DFT results

According to PBE, Si<sub>3</sub>C (R3m) (-1% uniaxial strain along [0001]) has a density of states within about 0.2 eV of the Fermi energy of 0.178 states/eV per atom, a mean Fermi speed of 6.151 10⁵ m/s and a longitudinal stress in uniaxial tension (+) or compression (−) of -2.528 GPa. At the PBE level, Ge3Si3N8 (P-6) (+2.4% biaxial strain in the (0001) plane) (remark: doubtful) shows a directionally averaged hole effective mass (harmonic mean) of 2.122 m_0. According to PBEsol, MgCu<sub>2</sub>CoO<sub>4</sub> (Pm) has a net spin moment of 0.00 μ_B/atom. According to PBEsol, Li<sub>6</sub>MgF<sub>8</sub> (Fm-3m) (+1% biaxial strain in the (110) plane) has a computed band-gap energy of 8.26 eV. According to PBE, WAs2 (C2/m) (-2.4% biaxial strain in the (010) plane, other dimensions held) has a mean nearest-neighbour distance of 2.518 angstrom, a shortest As nearest-neighbour distance of 2.399 angstrom and a first-shell As bond distance (max.) of 2.942 angstrom. At the r2SCAN+rVV10 level, PdNiGeSi (Pm) shows a density of states within about 0.2 eV of the Fermi energy of 0.242 states/eV per atom. At the PET-OMat-S (machine-learned potential) level, CdGe<sub>4</sub>Se<sub>2</sub>Te<sub>3</sub> (I4mm) shows a V/N of 26.8 Å³/atom. According to r2SCAN, β-quartz SiO<sub>2</sub> has a computed band-gap energy of 6.29 eV. Experimentally, SiO2 (amorphous, fused silica) has a band gap of 9.0 eV (298 K). At the PBEsol level, Hf<sub>2</sub>TiSiO<sub>8</sub> (I-4m2) shows a density of 6.848 g/cm3, a mean nearest-neighbour distance of 1.780 angstrom, a lattice constant a of 6.652 angstrom, a c-axis length of 6.147 angstrom and an average Ti-site bond length (4 nearest neighbors) of 1.786 angstrom. At the LDA level, fcc Rh shows a density of states within about 0.2 eV of the Fermi energy of 1.326 states/eV per atom and a mean Fermi speed of 6.060 10⁵ m/s. According to r2SCAN, rutile GeO2 (P42/mnm) has a computed band-gap energy of 2.21 eV. Experiment gives it a band gap of 4.68 eV (rutile, 10 K, optical absorption). At the PBEsol level, ordered Ge<sub>0.5</sub>Si<sub>0.5</sub>O<sub>2</sub> (C222<sub>1</sub>) (+2% uniaxial strain along [001]) shows a V/N of 14.9 Å³/atom.